Calculated properties

formula  space group  functional  result  experiment
In2BPSb2  #119  PBEsol  Hill-averaged shear modulus GH 29.07 GPa; Young's modulus E in the Hill approximation 75.67 GPa; second-order elastic constant C11 97.79 GPa; second-order elastic constant C12 41.11 GPa; second-order elastic constant C13 47.28 GPa; second-order elastic constant C33 105.9 GPa  -
wurtzite GaP  -  PBEsol  Hill-averaged shear modulus GH 52.56 GPa; Young's modulus E in the Hill approximation 130.6 GPa; second-order elastic constant C11 161.2 GPa; second-order elastic constant C12 53.24 GPa; second-order elastic constant C13 35.47 GPa  GaP (F-43m): shear modulus 55.3 GPa (isotropic average of measured elastic constants), Young's modulus 140 GPa
3R-CuInO2  -  PBEsol  Hill-averaged shear modulus GH 36.57 GPa; Young's modulus E in the Hill approximation 100.6 GPa; second-order elastic constant C11 178.7 GPa; second-order elastic constant C12 79.53 GPa; second-order elastic constant C13 108.9 GPa; second-order elastic constant C33 336.7 GPa  -
anatase TiO2  I41/amd  PBEsol  Hill-averaged shear modulus GH 58.04 GPa; Young's modulus E in the Hill approximation 158.1 GPa; second-order elastic constant C11 356.8 GPa; second-order elastic constant C12 155.7 GPa; second-order elastic constant C13 149.4 GPa  TiO2 (rutile, P42/mnm): shear modulus 115 GPa, Young's modulus 293 GPa (isotropic average)